Q: What does PBEsol give for ZnO [No. 216] (under biaxial strain of -3% in the (110) plane) (remark: doubtful)?
A: The ⟨ε_∞⟩ is 6.237 and the long-wavelength refractive index n_∞ averaged over polarisation directions is 2.498.
As measured, unstrained ZnO (hexagonal, P63mc) has a refractive index of 2.004 (293 K). As measured, unstrained ZnO (wurtzite, P63mc) has an electronic permittivity of 3.75.

Task: estimate the PBEsol result for Ba2HfO4 [No. 139].
Answer: ⟨ε_∞⟩ 4.456

Q: What does PBEsol give for zinc-blende GaP [F-43m]?
A: The ⟨ε_∞⟩ is 10.97, the long-wavelength refractive index n_∞ averaged over polarisation directions is 3.313 and the optical anisotropy Δn (n_e − n_o) is 0.000.
When it is measured, the electronic permittivity is 9.11 (cubic) and the refractive index is 3.31.

Q: What does r2SCAN give for TlI [Fm-3m] (-0.5% biaxial strain in the (001) plane)?
A: The ⟨ε_∞⟩ is 5.148.
As measured, unstrained TlI (Cmcm) has an electronic permittivity of 7.7 (square of refractive index, labelled sodium D line).

Q: What does PBEsol give for ordered Sc0.5Al0.5N [No. 12] (remark: doubtful)?
A: The ⟨ε_∞⟩ is 8.239 and the long-wavelength refractive index n_∞ averaged over polarisation directions is 2.870.

Q: What does PBE give for B1 RbCl?
A: The ⟨ε_∞⟩ is 2.282, the long-wavelength refractive index n_∞ averaged over polarisation directions is 1.510 and the optical anisotropy Δn (n_e − n_o) is 0.000.
In the lab, it shows an electronic permittivity of 2.19 (rock-salt, square of optical refractive index) and a refractive index of 1.48 (at 1550 nm).

Task: estimate the PBE result for Ga2AlPAs2 [I-4m2] (remark: doubtful).
Answer: ⟨ε_∞⟩ 11.60 and long-wavelength refractive index n_∞ averaged over polarisation directions 3.406

Q: What does PBEsol give for hexagonal ZnSe (remark: doubtful)?
A: The ⟨ε_∞⟩ is 7.283.
In the lab, ZnSe (F-43m) shows an electronic permittivity of 5.9.